Simulation summary

Compound	Symmetry	Functional	Calculated VBM–CBM gap [eV]	experiment
CsTl$_2$SbF$_6$	R3	HSE	4.6	-
Lu$_2$MgO$_4$	Pbam	HSE	4.5	-
CdGeO$_3$ ilmenite	R$\bar{3}$	r²SCANh	3.2	-
Ba$_2$NiC$_2$Te	P2/c	HSE	1.2	-
CsTlAg$_2$Se$_2$	P4mm	HSE	1.5	-
vacancy-ordered double perovskite Rb$_2$MnCl$_6$	-	GGA-PBE	1.4	-
RuReBr$_2$Cl$_4$	C2/m	r²SCAN+rVV10	0.4	-
LuTeI	R3m	HSE	2.4	-
La2(CO3)3	Amm2	GGA-PBE	4.4	-
ReNCl$_2$	Imm2	rev-vdW-DF2	0.6	-
VH$_2$	I4/mmm	r²SCAN	0.0	-
(Br$_2$)(NH$_3$)$_2$	R$\bar{3}$m	HSE	3.5	-
CaNiN	P42/mmc	GGA-PBE	0.0	-
CsHg$_2$Cl$_5$	C2/m	HSE	3.6	-
Cu$_3$PSeS$_3$	Pmn2$_1$	DD-r²SCANH with spin-orbit coupling	1.8	band gap = 2.06 eV (photoelectrochemical analysis)
CaAl$_2$Ge$_2$	P$\bar{3}$m1	HSE	0.0	-